First-principles data

According to DFT (PBE), C2 Sc1 Tl1 Zn1 (space group P-4m2, tetragonal) (under 10 GPa) has a volume of 15.2 Å³/atom. At the MACE-MPA-0+D3(BJ) (machine-learned potential) level, Ba1 Mg1 O6 Ti2 (space group Pmm2, orthorhombic) (remark: without LO-TO splitting) shows a highest zone-center phonon of 742 cm-1. According to DFT (r2SCAN), YCo6Ge6 (space group P6/mmm) has a density of states within about 0.4 eV of the Fermi level of 0.553 states/eV per atom. Measurements on Ga1 N1 (P63mc) find a band gap of 3.4 eV (2H). According to hybrid DFT (HSE06), Ga1 N1 has a calculated smallest direct gap of 3.432 eV. At the DFT (PBEsol) level, Na2AgSn (space group P63/mmc) (+2.25% uniaxial strain along [0001], other dimensions held) shows a density of states within about 0.2 eV of the Fermi level of 0.553 states/eV per atom. According to rSCAN, In4 Ni5 Sn1 (space group Cm, monoclinic) has a density of states within about 0.2 eV of the Fermi level of 0.637 states/eV per atom. According to PET-OMat-S (machine-learned potential), Rh3 Te8 (space group R-3, rhombohedral) (under uniaxial strain of -2.25% in the [1-100] direction) has a volume of 24.9 Å³/atom. According to DFT (r2SCAN), Al1 As3 Ga3 Sb1 (space group Cm, monoclinic) ([001] axis strained by +1.6%, remaining dimensions unchanged) has an electron effective mass of 0.07 m_e. In the lab, WS2 (P63/mmc) shows a volume of 17.68 Å³/atom (diffraction). According to PBE+D3(BJ), WS2 (space group P63/mmc) has a volume of 17.4 Å³/atom. When SiO2 (P3221) is measured, the bulk modulus is 36.5 GPa (quartz, isotropic polycrystalline average). According to DFT (PBE), α-quartz SiO2 (space group P3221) has a bulk modulus of 37 GPa. Experimentally, Au3Cu (Pm-3m) has a volume of 15.58 Å³/atom (diffraction). At the DFT (PBEsol) level, Au3Cu (space group Pm-3m) shows a volume of 16.0 Å³/atom. According to GFN1-xTB (tight binding), Ge2Si3 (space group C2/m) (+2% biaxial strain in the (001) plane) (remark: doubtful: the gap is so narrow that the bands may be inverted) has an electron effective mass of 0.29 m_e. According to MS2, SiF4 (space group I4/mmm) (at 2 GPa) has a hole mass (harmonic mean over directions) of 2.175 m_e. At the DFT (PBEsol) level, α-Ti shows a density of states within about 0.2 eV of the Fermi level of 1.070 states/eV per atom. According to DFT (PBE), L12 LaSn3 (space group Pm-3m, cubic) (under uniaxial strain of +2.25% in the [001] direction) has an energy relative to the unstrained cell of 1.690 meV/atom and a uniaxial stress, positive in tension of 0.956 GPa. At the DFT (PBEsol) level, In1 N3 Sc1 Y1 (space group P3m1, trigonal) shows a bulk modulus of 185 GPa.